{"formula": "Ag₂FeSnSe₄", "sg": "Pmn2₁", "case": "vanadium substituting for tin, substituted fraction x = 1/4", "xc": "LC-ωPBE", "calculated widest gap near the Fermi level [eV]": 5.926, "calculated gap between filled and empty levels [eV]": 5.926, "net spin moment of the cell [μB]": 1, "largest spin moment on one atom [μB]": 3.573}
{"formula": "Sc₂Sb₂S₃Se₃", "sg": "R3m", "case": "nitrogen substituting for sulfur (site 1 of 3), substituted fraction x = 1/12", "xc": "HSE06+D3(BJ)", "calculated widest gap near the Fermi level [eV]": 1.212, "calculated gap between filled and empty levels [eV]": 0.000}
{"formula": "ilmenite-type MgGeO3", "sg": "R-3", "case": "Ru substituting for Ge, 1 in 8", "xc": "DD-r2SCANH", "remark": "doubtful", "calculated widest gap near the Fermi level [eV]": 3.859, "experiment": "undoped MgGeO3 (Pbca): optical gap 5.68 eV (polycrystal, 295 K, diffuse reflectance)"}
{"formula": "monoclinic HfO2", "sg": "P21/c", "case": "Mg substituting for Hf, 25% Mg", "xc": "DFT-HSE06", "calculated widest gap near the Fermi level [eV]": 3.235, "calculated gap between filled and empty levels [eV]": 0.196, "net spin moment of the cell [μB]": 2, "largest spin moment on one atom [μB]": 0.646, "experiment": "undoped HfO2 (monoclinic, P21/c): band gap 6.0 eV (approximate)"}
{"formula": "Cd₂HgZn₂Te₅", "sg": "Cm", "xc": "DFT-PBEsol", "remark": "doubtful: it relaxed to a cell whose proportions differ from the given one's by over 8%", "calculated widest gap near the Fermi level [eV]": 0.254, "calculated gap between filled and empty levels [eV]": 0.254}
{"formula": "Y₆NiI₁₀", "sg": "P-1", "case": "tellurium substituting for iodine (site 2 of 5), 10% Te substitution", "xc": "DFT-PBEsol", "calculated widest gap near the Fermi level [eV]": 1.010, "calculated gap between filled and empty levels [eV]": 0.106}
{"formula": "Ge3Se2Te", "sg": "P3m1", "xc": "DFT-HSE06", "calculated widest gap near the Fermi level [eV]": 0.670, "calculated gap between filled and empty levels [eV]": 0.670}
{"formula": "ordered In₀.₇₅Ga₀.₂₅P", "sg": "I2₁2₁2₁", "case": "neutral phosphorus-site vacancy (next to 2 Ga and 2 In), calculated in a cell of 32 atoms", "xc": "DFT-HSE06", "calculated widest gap near the Fermi level [eV]": 0.605, "calculated gap between filled and empty levels [eV]": 0.000, "experiment": "In0.75Ga0.25P (P63mc): band gap 1.6 eV (nanostructure, 10 K, photoluminescence assigned to band-to-band emission)"}